DFT results

trigonal CdHgSeTe in P3m1, trigonal, (11-20) face, slab thickness = 9.1 Å | HSEsol | ionization energy: 5.90 eV
In2GaAsSb2 in Imm2, (100) surface, 8.9 Å film | DFT (PBE) | ionization energy: 4.60 eV
4H-SiC in P63mc, (10-10) surface, 10.7 Å film, hydrogen-capped | DFT (PBE) | ionization energy: 4.99 eV
hexagonal delafossite ScCuO2, (11-20) face, slab thickness = 4.8 Å | DFT (PBE) | ionization energy: 4.10 eV
ferroelectric LiNbO3, (11-20) face, slab thickness = 7.7 Å | HSE06@PBE | ionization energy: 8.34 eV
TiS3, sheet | rev-vdW-DF2 | ionization energy: 5.60 eV
In4TeSeS2, neutral Te_S (site 1 of 2) in a sheet, 32-atom supercell | DFT (PBE) (remark: doubtful) | ionization energy: 5.85 eV
α-SnSe in Pnma, sheet, 4 layers | DFT (LDA) | ionization energy: 4.56 eV; vs expt.: SnSe (orthorhombic (GeS-type, Pnma)): ionisation energy = 4.92 eV ((100) face, XPS secondary cut-off)
rhombohedral Cd2Zn3S4Se in R3m, rhombohedral, (11-20) face, slab thickness = 5.9 Å | DFT (r2SCAN) | ionization energy: 6.10 eV
tetragonal Cu2WS4 in P-42m, tetragonal, sheet, 3 layers thick | PBE+D3(BJ) | ionization energy: 5.68 eV
wurtzite BP, (10-10) face, slab thickness = 11.0 Å | TPSS | ionization energy: 4.97 eV
Bi2Sb2Se3Te3, sheet | DFT (PBE) | ionization energy: 5.37 eV